compound; symmetry; system; functional; remark; calculated E_gap [eV]; measured
Nb2W2C3 (niobium tungsten carbide); R3m, #160; -; MGGAC; -; 0.00; -
As2BaHfO8; C2/m, #12; at 4 GPa; DFT (PBEsol); -; 4.02; -
Ga2Al3N5 (gallium aluminum nitride); R3m, #160; -3.6% equibiaxial strain in (0001), other strain components zero; evGW0@r2SCAN; -; 4.26; Al0.6Ga0.4N (alloy, wurtzite, P63mc): band gap 4.72 eV (film, 295 K, optical transmission)
Ruddlesden-Popper Ba2SnO4; I4/mmm; -1% uniaxial strain along [110]; AM05; -; 2.84; -
Sc5InYN7 (scandium indium yttrium nitride); R3m, #160; -; EV93; -; 0.49; -
AlGaSb2O8; P2; +1% biaxial strain in the (001) plane, other dimensions held; DFT (PBEsol); -; 1.60; -
intermetallic Ti2TaAl5; Pmmm, #47; -; DFT-LDA; -; 0.00; -
PbSnS2 (lead tin sulfide); P21/m, #11; -; HLE16; -; 1.46; PbSnS2 (Pnma): optical gap 1.05 eV
TiRu2Ge (titanium ruthenium germanide); Fm-3m, #225; -; hybrid DFT (HSE06); -; 0.67; -
CdZnSi2As4; I-4; -; hybrid DFT (HSE06); -; 1.66; -
Sc2InGaN4 (scandium indium gallium nitride); Cmmm, #65; -; hybrid DFT (HSE06); -; 1.54; -
fluorite-type CoSi2; Fm-3m; -; LAK; -; 0.00; -
chalcopyrite AgAlSe2; -; -1% axial strain in the [001] direction; WC; -; 1.07; unstrained AgAlSe2 (I-42d): band gap 2.55 eV
PRb3Se4; I-43m, #217; -; evGW0@PBEsol; -; 3.74; -
GeRu2SiSr; I4mm, #107; -; hybrid DFT (HSE06); -; 0.00; -
Sc2PN; P4/mmm; -; r2SCAN+D3(BJ)-ATM; -; 0.00; -
Ba2CoGa; R3m; +1% uniaxial strain along [11-20]; hybrid DFT (HSE06); -; 0.00; -
fluorite-type Ga2Pt; Fm-3m, #225; -; hybrid DFT (HSE06); -; 0.00; band gap 0 eV (CaF2 type, a metal, no gap)
Al2BP3; I-4m2; -; mBJ; -; 1.62; -
TiV2Si6 (titanium vanadium silicide); C222, #21; -; r2SCAN+SOC; -; 0.00; -
Ge5Si3; P-43m, #215; -; optB86b-vdW; -; 0.23; -
InGa5AlSb7; R3m; -; DFT-LDA; -; 0.00; -
CNRb; Pmmn, #59; keeping the KCN lattice; revPBE0; -; 7.57; -
Co5Ge (cobalt germanide); Amm2, #38; -; HISS; doubtful: the cell isn't fully relaxed; 0.00; -